Simulation summary

Q: What does sX-LDA give for rhombohedral KLi2LaCl6 (R3, no. 146)?
A: The calculated VBM–CBM gap is 6.1 eV.

Task: estimate the BEEF-vdW result for PdPbBr6 (R-3m).
Answer: calculated VBM–CBM gap 0.3 eV

Task: estimate the vdW-DF-C09 result for tetragonal Sr2CuPd3P4 (P-4m2, no. 115).
Answer: calculated VBM–CBM gap 0.0 eV

Task: estimate the r2SCAN result for monoclinic Ca3La6BC2Sn3 (C2/m, no. 12).
Answer: calculated VBM–CBM gap 0.0 eV

Task: estimate the rev-vdW-DF2 result for orthorhombic WMo3S6Se2 (Imm2, no. 44) (+3.6% shear strain between [001] and [100]).
Answer: calculated VBM–CBM gap 0.8 eV

Q: What does GW (G0W0 from HSE06) give for monoclinic Pb5S2Se2Te (C2/m, no. 12) (-1.5% uniaxial strain along [010])?
A: The calculated VBM–CBM gap is 0.8 eV.

Task: estimate the OFR2 result for hexagonal NpAlGa (P63/mmc, no. 194).
Answer: calculated VBM–CBM gap 0.0 eV

Task: estimate the r2SCAN+SOC result for orthorhombic Lu3In5 (Cmmm, no. 65) (on the lattice of Sc3In5).
Answer: calculated VBM–CBM gap 0.0 eV

When unstrained ZnSiAs2 (I-42d) is measured, the band gap is 1.7 eV.
Q: What does GW (G0W0 from HSE06) give for chalcopyrite ZnSiAs2 (I-42d, no. 122) (-3.6% biaxial strain in the (110) plane)?
A: The calculated VBM–CBM gap is 1.4 eV.

Q: What does HLE17 give for orthorhombic Pd4Cu5 (Immm, no. 71)?
A: The calculated VBM–CBM gap is 0.0 eV.

Q: What does DD-RSH-CAM give for monoclinic Be2F3I (Cm, no. 8) (+1% uniaxial strain along [010])?
A: The calculated VBM–CBM gap is 8.5 eV.

Q: What does HSE06+D3(BJ) give for Zr2S3Se (Pm)?
A: The calculated VBM–CBM gap is 1.4 eV.